crystal & symmetry & case & functional & result & experimental value \\
\hline
hcp Co & P6_3/mmc & +1% [1-100] uniaxial strain & PBEsol+SOC & DOS near EF (about ±0.2 eV) 0.862 states/eV per atom; maximum site-projected spin moment 1.587 μ_B; largest absolute orbital contribution to an atom's magnetic moment 0.072 μ_B & unstrained Co (P63/mmc): ordered moment = 1.71 μB (powder, for Co) \\
La2ZrScGe2 & Immm & at 8 GPa & BEEF-vdW & DOS near EF (about ±0.2 eV) 1.247 states/eV per atom & - \\
LaCuAl3 & I4mm & - & r2SCAN+SOC & DOS near EF (about ±0.2 eV) 0.261 states/eV per atom & - \\
ThCr2Si2-type BaRh2As2 & - & - & r2SCAN+D3(BJ)+SOC & DOS near EF (about ±0.2 eV) 0.636 states/eV per atom & - \\
Al2 Si2 Ti1 & P-3m1 & - & DFT-PBEsol & DOS near EF (about ±0.2 eV) 0.322 states/eV per atom; polycrystalline shear modulus in the Voigt-Reuss-Hill approximation 42.57 GPa; modulus of elasticity (Hill average) 111.7 GPa; single-crystal elastic constant C11 146.7 GPa; single-crystal elastic constant C12 84.66 GPa; single-crystal elastic constant C13 66.79 GPa & - \\
Al1 As2 B3 P2 & R3m & - & DFT-HSE06 & DOS near EF (about ±0.2 eV) 0.061 states/eV per atom & - \\
Ag2 Ba1 Sn1 & R-3m & - & DFT (LDA) & DOS near EF (about ±0.2 eV) 0.334 states/eV per atom; ⟨vF⟩ 6.829 10⁵ m/s & - \\
Bi1 In1 O2 Y6 & Fm-3m & +1% [110] uniaxial strain & DFT (LDA) & DOS near EF (about ±0.2 eV) 0.856 states/eV per atom; E_strain 0.647 meV atom⁻¹; stress along the uniaxial loading direction (positive for tension) 0.933 GPa & - \\
Cu3 W2 Zn1 & P4/mmm & - & DFT (LDA) & DOS near EF (about ±0.2 eV) 0.521 states/eV per atom & - \\
hcp Au & - & - & r2SCAN+SOC & DOS near EF (about ±0.2 eV) 0.296 states/eV per atom; ⟨vF⟩ 13.11 10⁵ m/s & - \\
C1 N1 Sn2 Zr4 & P-3m1 & - & WC & DOS near EF (about ±0.2 eV) 0.400 states/eV per atom & - \\
C4 Si1 Ta2 W1 & P3m1 & - & DFT-PBEsol & DOS near EF (about ±0.2 eV) 0.488 states/eV per atom & - \\